When tetragonal LiIn<sub>2</sub>SbTe<sub>2</sub> (I-4m2) (under biaxial strain of +1.5% in the (110) plane) is calculated with PBEsol+D3(BJ), the calculated lowest direct bandgap is 0.406 eV.

When tetragonal lithium aluminum disulfide (P-4m2) is calculated with PBEsol+D3(BJ), the calculated lowest direct bandgap is 3.184 eV.

When fluorite-type strontium dichloride (under biaxial strain of -1.2% in the (111) plane) is calculated with WC, the calculated lowest direct bandgap is 5.429 eV. In experiments on unstrained SrCl2 (Fm-3m), the band gap is 7.5 eV (Cl K and L2).

We ran DD-r²SCANH on BaLaCuS3 (Cmcm) and found that its calculated lowest direct bandgap is 2.917 eV.

When tetragonal Si<sub>4</sub>C<sub>3</sub>Ge (I-42m) (external pressure of 5 GPa) is calculated with HSE06, the calculated lowest direct bandgap is 0.758 eV.

When hexagonal molybdenum(IV) telluride (P-6m2) is calculated with revPBE0, the calculated lowest direct bandgap is 2.229 eV. Experimentally, MoTe2 (P63/mmc) has a smallest direct gap of 1.03 eV (room-temperature photoluminescence).

We ran HSE06 on monoclinic Ta<sub>2</sub>S<sub>5</sub> (C2/m) and found that its calculated lowest direct bandgap is 0.736 eV.

We ran sX-LDA on Mg2Hg2SSeTe2 (Cmm2, No. 35) (fixed Cd2Hg2SSeTe2 cell) and found that its calculated lowest direct bandgap is 0.804 eV.